Compound & Space group & System & measured & Method & Remark & Result \\
\hline
FeZr$_{3}$N & Cmcm, no. 63 & - & - & r²SCAN & - & density 6.96 g/cm^3; E$_{hull}$ (compound itself excluded from the hull) 48 meV atom⁻¹; cohesive energy 6.14 eV/atom; total density of states (TDOS) at E$_{F}$ 0.69 per eV per atom \\
V$_{2}$HfO$_{6}$ & C2/m, no. 12 & - & - & HSE & the magnetic order is undecided & net spin moment 0.0 μB/atom \\
As$_{16}$S$_{17}$ & P1, no. 1 & titanium on the arsenic site & - & the study of a defect (r2SCAN+rVV10, along one configuration coordinate) & - & full width at half height of the defect luminescence band at 300 K 0.37 eV; defect electron-phonon coupling strength (Huang-Rhys S) 29.6 \\
PdAg$_{18}$N$_{6}$Se$_{5}$O$_{18}$ & P1, no. 1 & - & - & r²SCAN & - & volume per atom 15 Å³/atom \\
Y2Ir2Al & Immm & (013) surface & - & r²SCAN & - & specific surface energy 1.5 J/m² \\
MoBe & Cmcm & (041) surface & - & r²SCAN & - & specific surface energy 3.4 J/m² \\
PdRh$_{3}$La$_{6}$ & P2$_{1}$/m, no. 11 & - & - & GGA-PBEsol & - & net spin moment 0.0 μB/atom \\
manganese gallium nitride (Mn$_{3}$GaN) & Pm$\bar{3}$m, no. 221 & - & volume = 11.85 Å³/atom (diffraction) & r²SCAN & - & volume per atom 13 Å³/atom \\
Al$_{8}$Ga$_{7}$NiSb$_{16}$ & P1, no. 1 & - & - & GGA-PBEsol & - & modulus of elasticity in shear 19 GPa; Young's modulus (Y) 50 GPa \\
Ni2As & P-62m & - & - & r²SCAN & - & bulk modulus K 176 GPa \\
CrBi$_{17}$Y$_{6}$O$_{36}$ & P1, no. 1 & - & - & r²SCAN & the magnetic order is undecided & net spin moment 0.1 μB/atom \\
Pd5Pt3 & R-3m & - & - & r²SCAN & - & volume per atom 15 Å³/atom \\